First-principles data

rhombohedral Zn₂SnSiO₆ in R3 by r²SCAN => mean atomic volume 9.8 Å³/atom
tetragonal gamma-LiAlO₂ by r²SCAN => mean atomic volume 10.4 Å³/atom [experiment: volume = 10.52 Å³/atom (diffraction)]
tetragonal BaGa₂O₄ in I4₁/a by r²SCAN => mean atomic volume 14.0 Å³/atom
orthorhombic GaAl₂B₂P₅ in Imm2 by r²SCAN => mean atomic volume 16.7 Å³/atom
cubic ZrNbAl₄ in F4̄3m by SCAN => mean atomic volume 16.6 Å³/atom
rhombohedral CdCN₂ in R3̄m by HSE06 => mean atomic volume 13.4 Å³/atom [experiment: volume = 13.10 Å³/atom (diffraction)]
monoclinic Cd₆SSe₅ in C2/m by r²SCAN => mean atomic volume 22.5 Å³/atom
trigonal Mg₂Pd₃Sb in P3̄m1 by OFR2 => mean atomic volume 16.3 Å³/atom
In2AlSb3 in P3m1 by PET-OMAD-S (machine-learned potential) => mean atomic volume 32.6 Å³/atom
InAl2P2Sb in Cm by r²SCAN => mean atomic volume 24.8 Å³/atom
hexagonal GeO₂, +1.5% biaxial strain parallel to (0001) by LDA => mean atomic volume 12.8 Å³/atom [experiment: unstrained GeO2 (P3221): volume = 13.53 Å³/atom (diffraction)]
monoclinic La₃YPd₄O₁₀ in Pm by r²SCAN => mean atomic volume 13.7 Å³/atom